rutile nickel fluoride [P4$_2$/mnm, No. 136]; PET-OMat-S (machine-learned potential); mean atomic volume: 11.5 Å3/atom [observed: volume 11.11 Å³/atom (diffraction)]
tellurium [C2/m, No. 12]; DFT-r2SCAN; unit cell dimension a: 7.637 Å; b-axis length: 4.307 Å; c lattice constant: 5.965 Å; ρ: 6.480 g/cm3; mean distance to the closest neighbouring atom: 3.057 Å; lattice angle β of the conventional cell: 90.94 deg [observed: Te (trigonal, P3121): density 6.2316 g/cm³ (300 K, X-ray density)]
In$_7$Sb$_5$As$_2$ [R3m, No. 160]; LAK (remark: doubtful: it includes the strain energy of another functional's geometry); formation energy from the elements: -0.32 eV atom⁻¹
Te$_{11}$Se [C2, No. 5], under biaxial strain of +1% in the (001) plane; DFT-PBEsol; average in-plane normal stress (+ tensile, − compressive): 0.644 GPa
InAl$_3$N$_4$ [P$\bar{6}$m2, No. 187]; vdW-DF-cx; m$_e$*: 0.22 m_0
Pt$_2$Al$_3$ [P$\bar{3}$m1, No. 164], at a pressure of 15 GPa; rSCAN; mean atomic volume: 14.8 Å3/atom
xenotime-type lanthanum phosphate; DFT-r2SCAN (remark: doubtful: it includes the strain energy of another functional's geometry); formation energy from the elements: -3.32 eV atom⁻¹ [observed: LaPO4 (monoclinic, P21/c): formation enthalpy -1912.5 kJ/mol, or -3.3036 eV/atom (298 K)]
SnWO$_5$ [Cm, No. 8]; DFT-PBEsol (remark: doubtful); hole eff. mass (directional harmonic avg.): 5.515 m_0